GGA-PBE predicts that MgCu2TiO4 (C2/m) has a lattice parameter a of 11.62 angstrom, a length of lattice vector b of 3.061 angstrom, a c-axis lattice parameter of 5.331 angstrom, a D_calc of 4.673 g cm⁻³, an average nearest-neighbor distance ⟨d_NN⟩ of 1.889 angstrom and a conventional unit cell angle β of 99.24 deg.

MACE-MPA-0 (machine-learned potential) predicts that BaNi2PbSi (I4mm) has a formation enthalpy of -0.3 eV atom⁻¹.

GGA-PBE gives fct CoPt (ferromagnetic order) a lattice parameter a of 2.691 angstrom, a c-axis lattice parameter of 3.726 angstrom, a D_calc of 15.63 g cm⁻³ and an average nearest-neighbor distance ⟨d_NN⟩ of 2.663 angstrom. Experiment gives CoPt (P4/mmm) a = 2.691, c = 3.684 Å (diffraction). Experiment gives CoPt (phase not stated) a density of 15.7 g/cm³ (X-ray density).

PET-MAD-S 1.6 (machine-learned potential) predicts that KH2PO3Te (Cm) (uniaxial strain ε = +2.4% along [010]) has a mean atomic volume of 17 Å^3/atom.

GGA-PBE predicts that LiIn (Pm-3m) has a bulk elastic modulus of 33 GPa. Measurements on it find a bulk modulus of 46 GPa (β-brass type, high-pressure phase, zero-pressure value from fit).

PET-OMat-S (machine-learned potential) gives layered hexagonal aluminum nitride a modulus of rigidity (Hill average) of 119.2 GPa, a Young's modulus E in the Hill approximation of 298.3 GPa, an energy difference ΔE with respect to the wurtzite phase of 114.8 meV per atom, a ν (Hill average) of 0.251, a v_L (polycrystal) of 10.22 km s⁻¹ and a shear sound speed (polycrystalline) of 5.897 km s⁻¹. In experiments on AlN (P63mc), the shear modulus is 137 GPa (ceramic, 298 K), the Young's modulus is 350 GPa (typical value), the longitudinal speed of sound is 10.45 km/s (ceramic, sintered, 1-2% porosity, typical value) and the transverse speed of sound is 6.27 km/s (ceramic, density 3.23 g/cm3). In experiments on AlN (wurtzite, P63mc), the Poisson's ratio is 0.239.

SevenNet-l3i5 (machine-learned potential) gives Ca3AlNbO7 (I4mm) (remark: without LO-TO splitting) a maximum zone-center phonon frequency (no LO-TO splitting) of 740 cm⁻¹.

GGA-PBE gives Ti8C5 (R-3m) ((0001) plane strained biaxially by -0.75%) a mean atomic volume of 12 Å^3/atom.

GW (G0W0@LDA) predicts that rock-salt CaS (Fm-3m) (+2% uniaxial strain along [001]) has a calculated band-gap energy of 4.3 eV. When unstrained CaS (NaCl structure, Fm-3m) is measured, the band gap is 4.43 eV (2 K, indirect, X-Gamma).

r²SCAN gives ordered Si2.75Ge0.25N4 (P1) (uniaxial strain ε = -2% along [001]) a maximum distance from N to its first-shell neighbors of 1.832 angstrom and a mean strain normal to the load axis of 0.499 %.

DFT-LDA gives Sc2ZrAs2Se2 (Pmmm) ((001) plane strained biaxially by +2%) a maximum distance from Sc to its first-shell neighbors of 2.700 angstrom and an ε_⊥ (normal to the (001) plane) of -0.507 %.

GGA-PBEsol gives SrLa (Pm-3m) a N(E) within ~0.2 eV of E_F of 1.724 states/eV per atom, an average v_F of 2.647 10⁵ m/s and a total energy with respect to the Cmmm structure of 55.63 meV per atom.

PET-OMAD-S (machine-learned potential) gives Ga5AlN6 (P3m1) an elastic stiffness c44 of 88.95 GPa, a ν (Hill average) of 0.265, a H_V (empirical estimate) of 15.67 GPa, a v_L (polycrystal) of 7.566 km s⁻¹, a shear sound speed (polycrystalline) of 4.281 km s⁻¹ and a Debye temperature derived from elastic moduli of 633.0 K.

PET-OMAD-S (machine-learned potential) gives ordered ZnS0.875Se0.125 (P3m1) a mean atomic volume of 20 Å^3/atom.

DFT-LDA gives NbS (niobium monosulfide) (P-6m2) a formation enthalpy of -1.2 eV atom⁻¹.

GGA-PBE gives ScPb2TaO6 (Amm2) a lowest Γ-point phonon frequency excluding acoustic modes (imaginary reported as negative) of 43.75 cm⁻¹.